crystal, symmetry, system, expt., theory, remark, result
HgGa, "Aem2, orthorhombic", -, -, r2SCAN, -, volumetric mass density 9.761 g/cc; average nearest-neighbor distance 2.729 angstrom; a-axis length 10.80 angstrom; b-axis length 4.715 angstrom; lattice constant c 7.226 angstrom; average Hg-site bond length (7 nearest neighbors) 3.024 angstrom
LuNbS6, -, "sheet, +3% in-plane uniaxial strain perpendicular to the shortest lattice vector, other dimensions fixed", -, PBE, -, workfunction 5.76 eV
Mn2SeTe, "P-6m2, hexagonal", -, -, AM05, -, magnetic moment 0.00 μ_B/atom
cubic CsPbBr3, Pm-3m, +2.4% uniaxial strain along [110], unstrained CsPbBr3 (Pm-3m): volume = 40.45 Å³/atom (diffraction), PBEsol, -, volume 40.7 Å^3/atom
In2Ga2SeTe3, "Fmm2, orthorhombic", -, -, PBEsol, -, volume 27.4 Å^3/atom
NaNbO3, R3c, -, "NaNbO3 (Pbcm): smallest direct gap = 4.45 eV (295 K, spectroscopic ellipsometry)", PBEsol, -, calculated minimum direct band gap 2.619 eV
Fe2PtPd2Ni3, "Pmm2, orthorhombic", -, -, LDA, -, magnetic moment 1.15 μ_B/atom
NbWS2Se2, -, sheet, -, RPBE, doubtful, workfunction 5.66 eV
zinc blende TaC, -, -, "TaC (rock salt, Fm-3m): bulk modulus = 283 GPa (single crystal, from measured single-crystal elastic constants)", PBEsol, -, bulk modulus B 238 GPa
Si3Ge2Sn, "P3m1, trigonal", "under biaxial strain of +3.6% in the (0001) plane, other dimensions fixed", -, GFN1-xTB (tight binding), without LO-TO splitting, ω_max(Γ) 352 1/cm
zinc-blende InP, F-43m, +1.2% biaxial strain in the (001) plane, "unstrained InP (zincblende, F-43m): band gap = 1.34 eV (300 K, direct)", GW (G₀W₀@LDA), -, calculated VBM–CBM gap 1.10 eV
CsMnZn3F9, "P-6c2, hexagonal", -, -, r2SCAN, -, magnetic moment 0.36 μ_B/atom